InAlO3 (space group P6_3/mmc) by PBE0@PBE => calculated smallest direct gap 5.045 eV
CuPt-ordered Ga2PAs by r2SCAN+D4 => calculated smallest direct gap 1.287 eV [experiment: GaP0.5As0.5 (alloy, F-43m): smallest direct gap 2.04 eV (polycrystal, 1e+17 carriers per cm³, 300 K, electroreflectance)]
WMoS2Se2 (space group P3m1), -1% uniaxial strain along [11-20] by GW (G0W0 from PBEsol) => calculated smallest direct gap 1.975 eV [experiment: WMoS2Se2 (alloy, P63/mmc): optical gap 1.74 eV (nanostructure, UV-Vis absorbance)]
Ta2O5 (tantalum(V) oxide) (space group Cmmm), started as Cmmm by HSE06@PBE => calculated smallest direct gap 4.597 eV [experiment: Ta2O5 (Amm2): band gap 4.0 eV (powder, diffuse reflectance)]
KNaI2 (space group R-3m) by GW (G0W0 from PBE) => calculated smallest direct gap 5.947 eV
HfSn2N4 (space group Pm) by HSE06@PBE => calculated smallest direct gap 1.657 eV
HgZn5Se6 (space group Pm), -1% biaxial strain in the (001) plane by HSE06@PBE => calculated smallest direct gap 1.603 eV
InGaAl2N4 (space group P-42m), +2% uniaxial strain along [100] by HSE06@PBE => calculated smallest direct gap 2.840 eV
SnPbCd2Zn4Te8 (space group Pm), -1.2% biaxial strain in the (010) plane by HSE06@PBE => calculated smallest direct gap 1.731 eV
bromellite (beryllia), +3% uniaxial strain along [0001] by HSE06@PBE => calculated smallest direct gap 9.178 eV [experiment: unstrained BeO (wurtzite, P63mc): band gap 10.5 eV (approximate value)]
LaYAl2O6 (space group R32) by HSE06@PBE => calculated smallest direct gap 6.731 eV
Ca3SnCl8 (space group P3m1) by HSE06@PBE => calculated smallest direct gap 3.865 eV
Sr3ZrTi2O9 (space group P-3m1), +1.5% uniaxial strain along [0001] by DFT (LDA) => calculated smallest direct gap 2.362 eV
Zr3Si3N8 (space group R3), +2.4% biaxial strain in the (0001) plane by HSE06@PBE => calculated smallest direct gap 3.785 eV
CsCl-type thallous chloride by HSE06@PBE => calculated smallest direct gap 2.572 eV [experiment: smallest direct gap 3.42 eV]
Al2AsSb (space group R3m) by GW (G0W0 from PBE) => calculated smallest direct gap 1.379 eV
KAgO (space group I4/mmm), +1.5% shear strain between [110] and [001] by HSE06@PBE => calculated smallest direct gap 2.966 eV
GeSiO4 (space group C2), -1% uniaxial strain along [001] by rSCAN => calculated smallest direct gap 4.807 eV
rock-salt BaS (space group Fm-3m) by GW (G0W0 from PBE) => calculated smallest direct gap 3.539 eV [experiment: smallest direct gap 3.94 eV (NaCl type, single crystal, 2 K, direct gap at X point)]
Ag3SBr (silver sulfide bromide) (space group R3) by rSCAN => calculated smallest direct gap 1.304 eV
BaPbTiSnO6 (space group F-43m), -1.2% uniaxial strain along [001] by DFT (PBE) => calculated smallest direct gap 2.771 eV
SiGe (space group Pmna), +4.5% shear strain between [100] and [010] by B3PW91 => calculated smallest direct gap 1.512 eV
Y2NBr3 (space group Ibam), at 1.5 GPa by PBE0@PBE => calculated smallest direct gap 5.048 eV
Li2Ga2SiGe3O12 (space group P1), on the lattice of Li2Al2SiGe3O12 by PBE0 => calculated smallest direct gap 6.028 eV